Formula; Symmetry; System; Theory; Remark; Result; experiment
COS; R3m; at 4.5 GPa; rVV10; without LO-TO splitting; highest optical phonon frequency at Γ 1958 cm^-1; COS (R3m): highest zone-centre phonon = 2004 cm⁻¹ (film, 65 K, infrared transmission at normal incidence)
La2Pt4InPb3; P-4m2; on the lattice of La2Pt4InSn3; r²SCAN; -; "mean nearest-neighbour distance 2.809 Å; mean first-shell distance at the Pb site 2.675 Å"; -
CaF2; Fm-3m; +3% biaxial strain in the (110) plane, other dimensions held; SCAN+rVV10; -; "direction-averaged hole mass mh (harmonic mean) 2.062 m_e; E_strain 15.48 meV atom⁻¹; direction-averaged in-plane stress σip (positive for tension) 5.817 GPa"; -
Mn4FeRu3Ni4Ga4; P-43m; -0.75% uniaxial strain along [111]; r²SCAN; -; "density of states N(E) averaged over approximately EF ± 0.4 eV 0.510 states/eV per atom; electron spin polarization in an energy window around EF 63.14 %; maximum atom-resolved spin moment 3.419 μ_B; E_strain 0.694 meV atom⁻¹; uniaxial stress (+ tensile, − compressive) -2.448 GPa"; -
ordered Sn₀.₅Si₆.₅Pb; P4̄2m, No. 111; under biaxial strain of -1.2% in the (001) plane; SG4; -; "E_strain 2.677 meV atom⁻¹; direction-averaged in-plane stress σip (positive for tension) -1.599 GPa"; -
Hf₂NbSe₂Te₄; P3m1, No. 156; -; r²SCAN+D3(BJ); -; density of states N(E) averaged over approximately EF ± 0.2 eV 0.371 states/eV per atom; -
FePSe; P2₁/c, No. 14; +0.75% strain applied along the [001] axis; PBEsol; doubtful: the gap is so narrow that the bands may be inverted; me* 1.98 m_e; -
HgMn6Te7; I-4m2; -; r²SCAN; -; formation energy per atom -0.50 eV/atom; -
silver(I) dicyanamide; Pnma, No. 62; (100) biaxial strain, ε∥ = +2.4%, ε⊥ = 0; PBEsol; doubtful; direction-averaged hole mass mh (harmonic mean) 1.213 m_e; -
Rb₃RhH₆; Fm3̄m, No. 225; 1.5 GPa; r²SCAN; -; me* 0.56 m_e; -
SnGe4SiN8; Pm; +3.6% shear strain between [100] and [010]; PBEsol; -; calculated band gap 1.90 eV; -
RbCuMgS₂; Cmme, No. 67; -; PBEsol; -; "Hill shear modulus 9.88 GPa; E_Hill 26.28 GPa; Poisson's ratio (Hill) 0.330; speed of sound (longitudinal, polycrystalline) 3.410 km s⁻¹; aggregate shear-wave velocity VS 1.718 km s⁻¹"; -
AuPd₂CuSn₂; P3m1, No. 156; +0.5% strain applied along the [11̄00] axis; r²SCAN+D3(BJ)+SOC; -; "density of states N(E) averaged over approximately EF ± 0.2 eV 0.285 states/eV per atom; E_strain -0.045 meV atom⁻¹; uniaxial stress (+ tensile, − compressive) -0.819 GPa"; -
MnRu₅; Amm2, No. 38; in the MnFe₅ lattice; BEEF-vdW; -; density of states N(E) averaged over approximately EF ± 0.2 eV 0.645 states/eV per atom; -
CsHg₂P; I4₁/amd, No. 141; -; HSE06; -; density of states N(E) averaged over approximately EF ± 0.2 eV 0.426 states/eV per atom; -
ordered Li₀.₅Na₀.₅AlSe₂; Amm2, No. 38; -; PET-OMAD-S (machine-learned potential); -; volume per atom 24.8 Å³ per atom; -